Calculated properties

tetragonal Hf3MoC2N2 [#99] by MACE-MPA-0 (machine-learned potential) => B_0 282 GPa
AgCu2Ni [F-43m], on the lattice of AgCu2Al by DFT-PBE => density of electronic states g(E) within roughly 0.2 eV on either side of the Fermi level 0.494 states/eV per atom, mean Fermi velocity ⟨v_F⟩ 5.344 10⁵ m/s, max. atomic spin moment m_s 0.000 Bohr magnetons
Sc2Ge2Te5 [P-3m1], +0.8% biaxial strain in the (0001) plane by rev-vdW-DF2 => lattice constant a 4.203 angstrom, lattice constant c 16.96 angstrom, volumetric mass density 5.588 g/cc, mean distance to the closest neighbouring atom 2.924 angstrom, min. Sc–1NN distance 2.849 angstrom, d_max from Sc to its first coordination shell 3.074 angstrom
orthorhombic Pb2BiTaO6 [#38] by LAK => calculated lowest direct band-gap energy E_dir 2.192 eV
rhombohedral perovskite KNbO3, (0001)-plane biaxial strain: -0.8% by DFT (LDA) => elastic strain energy 1.724 meV/atom, direction-averaged in-plane stress σ_ip (positive for tension) -2.884 GPa
hexagonal InN by PET-OMat-S+D3(BJ) (machine-learned potential) => G_H 56.57 GPa, Young's modulus (Voigt–Reuss–Hill average) 148.0 GPa, elastic modulus C11 211.0 GPa, elastic modulus C12 96.61 GPa, elastic modulus C13 84.01 GPa, elastic modulus C33 205.1 GPa [experiment: C12 104 GPa (wurtzite, 300 K); InN (P63mc): C11 225 GPa (film, grazing-incidence inelastic x-ray scattering), C13 108 GPa (film, grazing-incidence inelastic x-ray scattering), C33 265 GPa (film, grazing-incidence inelastic x-ray scattering)]
monoclinic Sc2Y2AlN5 [#12] by WC (remark: doubtful: the gap is so narrow that the bands may be inverted) => conduction-band effective mass 0.23 m_0
cubic La2TiCoO6 [#225], P = 16 GPa by PBEsol+U => total magnetic moment per atom 0.3 μ_B/atom
GeSi2O6 [C222], +1.6% uniaxial strain along [001], other dimensions held by rigid-ion Morse (force field) => elastic strain energy 2.115 meV/atom, uniaxial stress (+ tensile, − compressive) 2.839 GPa
trigonal HgHfCO [#156] by DFT-PBEsol => volumetric mass density 10.12 g/cc, mean distance to the closest neighbouring atom 2.026 angstrom, lattice constant a 3.603 angstrom, lattice constant c 5.944 angstrom, avg. NN distance at the Hf site (4 neighbors) 2.107 angstrom
PtNiGe2 [Pmn21], -1% biaxial strain in the (001) plane by DFT (r2SCAN) => volume 15 Å^3/atom
Pt2Co2SiGe3 [Pm] by DFT (LDA) => volume 14 Å^3/atom
rhombohedral Ga2Al2AsSb3 [#160], uniaxially strained by -2.25% along [0001], zero transverse strain by DFT-PBEsol (remark: without LO-TO splitting) => maximum zone-center phonon frequency (no LO-TO splitting) 340 cm⁻¹
monoclinic TaNb2AsO10 [#6], uniaxially strained by -3% along [010], zero transverse strain by DFT-PBEsol => conduction-band effective mass 0.82 m_0
trigonal Co4Cu3Al7 [#156] by EAM (force field) (remark: doubtful: it relaxed to a cell whose proportions differ from the given one's by over 8%) => elastic modulus C44 30.04 GPa, Hill-averaged Poisson ratio 0.326, longitudinal sound velocity v_l (polycrystalline) 4.848 km s⁻¹, v_t (polycrystal) 2.465 km s⁻¹, θ_D from the mean sound velocity 341.8 K
monoclinic HfPdSe4 [#10], in the HfPdTe4 lattice by r2SCAN+rVV10 (remark: doubtful: the gap is so narrow that the bands may be crossed or inverted) => calculated lowest direct band-gap energy E_dir 0.260 eV
trigonal Hf2SnTe6 [#164] by PBE+D3(BJ) => density of electronic states g(E) within roughly 0.2 eV on either side of the Fermi level 0.334 states/eV per atom
Y2ScBiO6 [R3] by DFT-PBEsol => conduction-band effective mass 3.95 m_0
orthorhombic Na2OsCl3Br3 [#42] by DFT-PBE => density of electronic states g(E) within roughly 0.2 eV on either side of the Fermi level 0.504 states/eV per atom, degree of spin polarisation around E_F -99.34 %, max. atomic spin moment m_s 1.460 Bohr magnetons
Ta2Nb2C2TeS [Pmm2], +3% uniaxial strain along [010] by revPBE => calculated E_g 0.0 eV
AgGaOS [P3m1] by DFT-PBEsol => ΔE_f -0.6 eV/atom
rhombohedral Ga2PBr [#160] by PET-MAD-S 1.6 (machine-learned potential) (remark: doubtful: it includes the strain energy of another functional's geometry) => ΔE_f -0.3 eV/atom
rocksalt MgO by DFT (r2SCAN) => calculated E_g 5.7 eV [experiment: band gap 7.8 eV (magnesia)]
trigonal InAlSb2 [#156] by DFT-PBE => volume 33 Å^3/atom